Computed values

When TaRuRhGa (F-43m) (on the lattice of ZrRuRhGa) is calculated with HSE, the density of states within about 0.2 eV of the Fermi energy is 0.768 states/eV per atom and the average band velocity magnitude at EF is 2.882 10⁵ m/s.
When InRu2Y3 (P4/mmm, tetragonal) is calculated with HSE, the density of states within about 0.4 eV of the Fermi energy is 0.405 states/eV per atom.
We ran HSE on CaPdAuZn (R3m) (on the lattice of CaPdCuZn) and found that its calculated bandgap is 0.0 eV.
When AuCCoSr2 (P4/mmm, tetragonal) is calculated with HSE (remark: without LO-TO splitting), the highest phonon wavenumber at q = 0 (without LO–TO splitting) is 646 1/cm.
Experiment gives KO3Ta (Pm-3m) a volume of 12.69 Å³/atom (298 K, diffraction). When KO3Ta (Pm-3m, cubic) is calculated with r²SCAN, the cell volume per atom is 13 Å3/atom.
We ran r²SCAN on Cu2Nb (I4/mmm, tetragonal) (fixed NbNi2 cell) and found that its mean nearest-neighbor separation is 2.517 angstrom and its average Cu-site bond length (10 nearest neighbors) is 2.583 angstrom.
When Br2ClCu2HgI (P1, triclinic) is calculated with B1WC (remark: doubtful: it includes the strain energy of another functional's geometry), the energy of mixing ΔE_mix (reference states: Cu2HgBr3I and Cu2HgCl3I, both in space group P1) is -0.052 meV per atom.
When Cu3Rh6SiSn2 (Immm, orthorhombic) is calculated with GGA-PBEsol, the cell volume per atom is 14 Å3/atom.
When CdGa3Rh2 (Fmmm, orthorhombic) is calculated with GGA-PBEsol, the heat of formation is -0.4 eV per atom.
When CoIrNbRu (Pmmm, orthorhombic) ((001) biaxial strain, ε = +0.8%) is calculated with r²SCAN, the calculated bandgap is 0.0 eV.
We ran LDA on Se3Ta2 (P2_1/m, monoclinic) and found that its calculated bandgap is 0.0 eV.
We ran rev-vdW-DF2 on GeHg2Te4 (I-42m, tetragonal) and found that its bulk modulus is 25 GPa.
We ran GGA-PBEsol on SrPdGe3 (Fmm2) and found that its a-axis lattice constant is 6.295 angstrom, its unit-cell parameter b is 6.311 angstrom, its c-axis lattice parameter is 10.18 angstrom, its ρ_calc is 6.766 g/cm^3, its mean nearest-neighbor separation is 2.647 angstrom and its avg. distance from Pd to its 5 NNs is 2.490 angstrom.
When Pb3CdSe4 (C2/m) (-2.25% biaxial strain in the (010) plane, other dimensions held) is calculated with GGA-PBEsol, the total energy per atom referenced to zero strain is 11.57 meV per atom and the direction-averaged in-plane stress σip (positive for tension) is -3.252 GPa.
When NiSi2V2 (P4/mbm, tetragonal) is calculated with WC, the calculated bandgap is 0.0 eV.
We ran GGA-PBEsol on P4ReTaW2 (P-6m2, hexagonal) and found that its heat of formation is -0.5 eV per atom.
When CdI2-type S2Si (under uniaxial strain of -0.5% in the [11-20] direction) is calculated with r²SCAN+D3(BJ), the wavenumber of the lowest-lying optical phonon at the Brillouin zone centre (negative if imaginary) is 241.3 1/cm.
When Ge2W (I4/mmm, tetragonal) (under uniaxial strain of +1% in the [110] direction) is calculated with BLYP, the cell volume per atom is 17 Å3/atom.
When Co2PdPt (P4mm, tetragonal) is calculated with EAM (force field), the cell volume per atom is 13 Å3/atom.
Measurements on BP (zinc blende, F-43m) find a band gap of 2.0 eV. We ran HISS on wurtzite BP and found that its calculated bandgap is 2.0 eV.
When Ag5Sr (F-43m, cubic) is calculated with r²SCAN, the wavenumber of the lowest-lying optical phonon at the Brillouin zone centre (negative if imaginary) is 48.69 1/cm.
We ran r²SCAN on C5Ge2Sn (R3m, rhombohedral) and found that its cell volume per atom is 12 Å3/atom.
When LiI (P-3m1) (-1% uniaxial strain along [1-100]) is calculated with rev-vdW-DF2, the wavenumber of the lowest-lying optical phonon at the Brillouin zone centre (negative if imaginary) is 47.20 1/cm.
We ran SCAN+rVV10 on AgCuFrRbTe2 (C2/m, monoclinic) and found that its average electron effective mass is 0.08 m0.
When Au8TiZr (P4/m, tetragonal) is calculated with GGA-PBEsol, the longitudinal wave speed cL in a polycrystal is 3.771 km/s, the speed of sound (shear waves, polycrystal) is 1.678 km/s and the Debye temperature (elastic) is 219.0 K.
When Au6SnW (P4/mmm, tetragonal) is calculated with LAK, the density of states within about 0.2 eV of the Fermi energy is 0.469 states/eV per atom.
We ran HSE06+D3(BJ) on 1T-ZrTe2 (P-3m1) (+3% uniaxial strain along [11-20]) and found that its calculated bandgap is 0.0 eV.
We ran HSE on pyrite-type O2Sn (Pa-3, cubic) (uniaxial [111] strain of +1%, laterally clamped) and found that its mean nearest-neighbor separation is 2.080 angstrom, its minimum distance from Sn to its nearest neighbors is 2.077 angstrom and its longest Sn bond length in the first coordination shell is 2.093 angstrom.
We ran HSE12+SOC on MoN4NbTi2 (P-6m2, hexagonal) and found that its density of states within about 0.2 eV of the Fermi energy is 0.298 states/eV per atom.
Experimentally, unstrained AgInS2 (chalcopyrite, I-42d) has a band gap of 1.87 eV (300 K). When chalcopyrite AgInS2 (I-42d) (-1% uniaxial strain along [100]) is calculated with HSE, the calculated Eg^dir is 1.519 eV, the total energy per atom referenced to zero strain is 0.215 meV per atom and the longitudinal stress in uniaxial tension (+) or compression (−) is -0.276 GPa.
We ran r²SCAN on NiAg8 (I4/mmm) and found that its cell volume per atom is 16 Å3/atom.
When V2TiS5Te (P3m1) is calculated with HSE06+D3(BJ), the density of states within about 0.2 eV of the Fermi energy is 0.153 states/eV per atom, the spin polarisation of the electronic states near the Fermi level is 14.14 % and the largest local magnetic moment (spin contribution) is 1.184 μ_B.